First-principles data

* SbAlSe2Te, 2D slab, on the lattice of SbScSe2Te: DFT-r2SCAN (remark: doubtful) IP 5.5 eV
* ZrVSe2Te2 (space group Pm): r²SCAN+rVV10 DOS within ~0.2 eV of EF 0.364 states/eV per atom, spin polarisation of the electronic states near the Fermi level 57.80 %, maximum atom-resolved spin moment 1.684 μ_B
* WMo3Te8 (space group Pmm2), +2% biaxial strain in the (010) plane: rVV10 maximum first-shell Mo–neighbour separation r_max 2.784 Å, out-of-plane strain ε⊥ for the (010) orientation -1.099 %
* Pd6AlBBi (space group P-6), -2.4% uniaxial strain along [0001]: revTPSS DOS within ~0.2 eV of EF 0.315 states/eV per atom
* SnSi7C8 (space group No. 156): HSE06@PBE calculated minimum vertical band gap 3.447 eV
* Al5GaN4As2 (space group No. 157): SevenNet-0 (machine-learned potential) lowest zone-centre optic mode frequency (negative when imaginary) 106.7 1/cm
* InAlSe3 (space group R32): SevenNet-l3i5 (machine-learned potential) G_VRH 18.13 GPa, E_Hill 49.75 GPa, C11 98.81 GPa, C12 60.04 GPa, C13 42.81 GPa, C33 96.14 GPa
* TiVC2 (space group No. 166), +2.25% shear strain between [1-100] and [0001]: PET-OMAD-S (machine-learned potential) ΔE vs. the undeformed cell 2.856 meV/atom, σ_shear 4.468 GPa
* Mg3ZnTe4 (space group No. 215), +1% biaxial strain in the (111) plane: TPSS me* 0.18 m₀
* YAlO3 (yttrium monoaluminate) (space group No. 74), +2% biaxial strain in the (001) plane, other dimensions held: DFT-PBEsol harmonic mean of the directional hole effective masses 1.064 m₀, ΔE vs. the undeformed cell 10.21 meV/atom, mean in-plane stress (negative in compression) 7.931 GPa
* In4Te2SeS (space group Fmm2): DFT-PBEsol maximum first-shell Se–neighbour separation r_max 2.637 Å
* ScInAl2N4 (space group No. 156), -1.5% biaxial strain in the (11-20) plane: DFT-PBE unit-cell parameter a 3.306 Å, c-axis length 10.60 Å, calculated density 4.402 g/cm³, mean distance to the closest neighbouring atom 1.946 Å, d_min(In–first shell) 2.092 Å, maximum first-shell In–neighbour separation r_max 2.206 Å
* Sb4S3Te3 (space group No. 12), at 2 GPa: PBE+D3(BJ) unit-cell parameter a 19.69 Å, cell parameter along the b axis 4.027 Å, c-axis length 6.810 Å, calculated density 5.960 g/cm³, mean distance to the closest neighbouring atom 2.757 Å, d_min(Sb–first shell) 2.595 Å
* Ru2CuAl6 (space group No. 12): optB88-vdW (remark: without LO-TO splitting) ω_max(Γ) 418 1/cm
* IrNi3Si4 (space group Pm), -0.75% biaxial strain in the (010) plane: GFN1-xTB (tight binding) (remark: doubtful: it relaxed to a cell whose proportions differ from the given one's by over 8%) ΔE vs. the undeformed cell 0.705 meV/atom, mean in-plane stress (negative in compression) -1.022 GPa
* WC-type molybdenum mononitride (space group No. 187): r²SCAN+D3(BJ) V/N 10 Å³/atom [measured: MoN (P63mc): volume 10.01 Å³/atom (diffraction)]
* PdCu3As2 (space group No. 115): MACE-MPA-0 (machine-learned potential) (remark: without LO-TO splitting) ω_max(Γ) 196 1/cm
* Ta4WC5 (space group C2/m): PET-OMAD-S (machine-learned potential) (remark: without LO-TO splitting) ω_max(Γ) 689 1/cm
* HfTa2ZrSi4 (space group No. 25), -2% biaxial strain in the (001) plane: DFT-PBE DOS within ~0.2 eV of EF 0.610 states/eV per atom, mean in-plane stress (negative in compression) -1.738 GPa
* NiAs-type magnesium monosulfide: r²SCAN+D3(BJ) V/N 17 Å³/atom [measured: MgS (Fm-3m): volume 17.61 Å³/atom (diffraction)]
* AuCu3-type ThSn3: optB86b-vdW (remark: without LO-TO splitting) ω_max(Γ) 137 1/cm
* Ca2MgH4As2O10 (space group No. 2): HSE06@PBE calculated minimum vertical band gap 6.032 eV
* TiW (space group Cmmm), +1.5% uniaxial strain along [010]: PET-MAD-S 1.6 (machine-learned potential) (remark: without LO-TO splitting) ω_max(Γ) 227 1/cm
* Bi4GeTe7 (space group No. 164): DFT-HSE06 calculated electronic band gap 0.9 eV [measured: band gap 0.21 eV (electrical resistivity)]
* Be4La2YScO10 (space group No. 1), -2% uniaxial strain along [001]: PET-OMat-S (machine-learned potential) ΔE vs. the undeformed cell 1.698 meV/atom, stress along the uniaxial loading direction (positive for tension) -2.292 GPa
* Ge2SbGaTe5 (space group No. 156), +1.2% biaxial strain in the (0001) plane: rev-vdW-DF2 V/N 29 Å³/atom
* GaVS2Se2 (space group No. 115): PBE+D3(BJ) DOS within ~0.2 eV of EF 0.484 states/eV per atom, spin polarisation of the electronic states near the Fermi level 59.94 %, maximum atom-resolved spin moment 1.053 μ_B
* CaHgGeSb2 (space group P-6m2), -1.6% biaxial strain in the (0001) plane: DFT-PBEsol V/N 30 Å³/atom
* Al4PAs3 (space group No. 42): DFT-PBE unit-cell parameter a 8.031 Å, cell parameter along the b axis 8.036 Å, c-axis length 11.35 Å, calculated density 3.299 g/cm³, mean distance to the closest neighbouring atom 2.431 Å
* NaLaTi2O6 (sodium lanthanum titanate) (space group No. 225): MACE-MPA-0 (machine-learned potential) Debye temperature from elastic constants 661.7 K
* MnO (manganous oxide) (space group No. 166), -3% biaxial strain in the (0001) plane, other dimensions held: DFT-PBE mean distance to the closest neighbouring atom 2.174 Å, d_min(Mn–first shell) 2.174 Å, maximum first-shell Mn–neighbour separation r_max 2.174 Å
* Pb2RuSnO6 (space group No. 87): DFT-PBEsol DOS within ~0.2 eV of EF 0.454 states/eV per atom, spin polarisation of the electronic states near the Fermi level -87.70 %, maximum atom-resolved spin moment 1.307 μ_B